VNbO4 [Imm2, orthorhombic] / LAK / calculated band gap 0.54 eV
defect chalcopyrite ZnGa2Se4 [I-4] / PBE / low-frequency dielectric constant 11.1
Li2CdGeSe4 [I-42m] / r2SCAN / volume 24.5 A^3/atom
In2Ga2S3Se [P3m1, trigonal] / PBE+D3(BJ) / volume 24.5 A^3/atom
VMo2GeSi5 [Cm, monoclinic] / r2SCAN / formation energy per atom -0.36 eV/atom
ZrVC2 [R-3m, rhombohedral], -3.6% uniaxial strain along [11-20], other dimensions held / PBE / electronic density of states near the Fermi level (within about 0.2 eV) 0.432 states/eV per atom / mean Fermi speed 4.076 10⁵ m/s / elastic strain energy 22.90 meV per atom / tension-positive uniaxial stress -19.15 GPa
PdPt [Fd-3m, cubic] / PBEsol (remark: doubtful: it includes the strain energy of another functional's geometry) / E − E(R-3m ordering) 0.915 meV per atom
SnHfSi2O8 [Imm2] / BLYP / calculated band gap 2.91 eV
ordered Ga0.6Al0.4As [I-4m2, tetragonal] / GFN1-xTB (tight binding) / volume 23.1 A^3/atom
BaAs2 [P6/mmm, hexagonal] / PBEsol / volume 27.6 A^3/atom [expt.: BaAs2 (Pc): volume 28.99 Å³/atom (diffraction)]
B1 ZrN / PBE / a 4.594 Å / density 7.208 g/cm^3 / mean distance to the closest neighbouring atom 2.297 Å / min. Zr–1NN distance 2.297 Å / longest Zr bond length in the first coordination shell 2.297 Å [expt.: a = 4.56 Å (cubic, 298 K), density 7.35 g/cm³ (theoretical full density)]
rokühnite (H4FeO2Cl2) / revTPSS / total magnetic moment per atom 0.44 Bohr magnetons per atom [expt.: saturation moment per atom 0.4722 μB (in a saturating field, 4 K, static-field magnetization)]